1. FeRuBi2O6 (R3, no. 146): MACE-MPA-0 (machine-learned potential) (remark: without LO-TO splitting) ω_max(Γ) 394 1/cm
2. SiSe2 (Ibam, no. 72): PBE+D3(BJ) mean atomic volume 27 Å³ per atom; vs measured: volume 28.28 Å³/atom (diffraction)
3. La2NiSnO6 (P21/c), no spin: DFT-PBE mean atomic volume 13 Å³ per atom
4. CoNi3Si8 (Cmmm): SevenNet-0 (machine-learned potential) formation enthalpy -0.4 eV atom⁻¹